| formula | symmetry | case | functional | average volume per atom [Å^3/atom] | experimental value |
|---|---|---|---|---|---|
| Ge | - | - | Tersoff (force field) | 22.6 | volume = 22.64 Å³/atom (298 K, diffraction) |
| L12 PdCu$_3$ | Pm$\bar{3}$m, cubic | (001) in-plane biaxial strain of +0.8% | r²SCAN | 12.4 | unstrained PdCu3 (Pm-3m): volume = 12.56 Å³/atom (diffraction) |
| stishovite (SiO$_2$) | P4$_2$/mnm, tetragonal | -3.6% uniaxial deformation along [110] | non-SCC DFTB (tight binding) | 7.3 | unstrained SiO2 (P42/mnm): volume = 7.77 Å³/atom (diffraction) |
| AlB2-type VB2 | P6/mmm | - | SevenNet-0 (machine-learned potential) | 7.9 | volume = 7.82 Å³/atom (diffraction) |